{"formula": "Cu(100) with Pd in a quarter of its top layer", "xc": "r2SCAN+rVV10", "remark": "the added element's arrangement is assumed", "work function [eV]": 4.77}
{"formula": "Ru(0001) with 25% of its top-layer atoms replaced by Ge", "xc": "RPBE", "remark": "the added element's arrangement is assumed", "work function [eV]": 4.52}
{"formula": "Ir", "sg": "Fm-3m", "case": "(111) surface, unreconstructed", "measured": "Ir (fcc, Fm-3m): work function 5.76 eV ((111) face, listed as experimental)", "xc": "DFT-PBEsol", "remark": "not checked against measurements", "work function [eV]": 5.65}
{"formula": "Ni₂Si", "sg": "Pnma", "case": "(111) facet, outer planes as cut: Si/Ni2/Si/Si at depths of 0.0/0.2/0.4/0.6 Å, axes: 5.0 × 3.7 × 7.0 Å", "measured": "Ni2Si (Pnma): work function 4.94 eV", "xc": "rev-vdW-DF2", "remark": "not checked against measurements", "work function [eV]": 4.88}
{"formula": "Rh₂Si", "sg": "Pnma", "case": "(101) facet, outer planes as cut: Si/Rh/Rh/Si at depths of 0.0/0.4/1.2/1.5 Å, axes: 5.5 × 3.9 × 7.4 Å", "xc": "RPBE//rev-vdW-DF2", "remark": "not checked against measurements", "work function [eV]": 4.44}